Computed values

nickel indium antimonide (Ni₆InSb) in P4/mmm | r²SCAN | a-axis length: 3.690 Å | c lattice constant: 7.377 Å
PdCo₃SiGe₃ in Cm, Cu substitutional on Pd, 1 out of 4 | r²SCAN+SOC (remark: doubtful: it includes the strain energy of another functional's geometry) | substitutional energy: 0.8 eV
cadmium lead tin sulfide (Cd₃Pb₂Sn₃S₈) in Pmm2 | SCAN | calculated energy band gap: 0.0 eV
C15 LaFe₂, neutral Fe vacancy, supercell size: 24 atoms | r²SCAN | average displacement of first-nearest-neighbor atoms away from the defect site: 0.240 Å | max. displacement of host atoms: 0.241 Å
scandium phosphide (Sc₃P) in Pnma, neutral Sc vacancy (14-fold site), supercell size: 32 atoms | LDA | D(E) averaged from about 0.4 eV below to about 0.4 eV above EF: 1.222 states/eV per atom
Sn3Si4C3 in Cm, neutral Sn vacancy (site 1 of 3), 30-atom cell, from the pure elements | PET-MAD-S 1.6 (machine-learned potential) (remark: doubtful: a label or description may not fit the structure that was computed) | defect formation energy: -1.5 eV
bismuth manganese selenide (BiMnSe₃) in P2₁/m, (010) facet, 7.3 Å thick | GGA-PBEsol | surface energy γ: 0.4 J/m^2
NaZnAsO4 in I-4 | SevenNet-l3i5 (machine-learned potential) | lowest optical-branch frequency at the BZ center (negative for an imaginary mode): 114.0 1/cm
tantalum niobium molybdenum sulfide (Ta₃NbMoS₁₀) in Cm, Se substitutional on S (site 7 of 10), 1 out of 30 | PET-OMAD-S (machine-learned potential) (remark: doubtful: it includes the strain energy of another functional's geometry) | substitutional energy: 0.5 eV
magnesium vanadium oxide (Mg₂V₃O₈) in C2/m | HSE | mean atomic volume: 10 Å³ per atom
Fe-Ni compound Fe₅Ni in C2/m | MACE-MPA-0 (machine-learned potential) (remark: not the ground state; without LO-TO splitting) | highest-frequency Γ mode without LO–TO splitting: 198 1/cm
TiSi2 in P21/m | HSE | bulk modulus K: 143 GPa [measured: TiSi2 (Fddd): bulk modulus 148.9 GPa (single crystal, Hill average of Nakamura's measured elastic constants)]
Sb2SeTe2 in P-1, sheet, 1 layer | rev-vdW-DF2 | E_vac − E_CBM: 4.6 eV
ZnCN₂ in I4̄2d, (110) facet, 6.2 Å thick | HISS (remark: doubtful: the cells may differ in a second way, such as a distortion that only some of them made, so their differences needn't come from the stated change) | IP: 7.5 eV
RuNi4Al5 in P4/m, neutral Al vacancy (14-fold site), 30-atom cell, from the pure elements | AM05 (remark: doubtful: it includes the strain energy of another functional's geometry) | defect formation energy: 3.2 eV
Pt₄Ag₂Se₅S in Cm | PET-OMat-S+D3(BJ) (machine-learned potential) | E_form: -0.3 eV/atom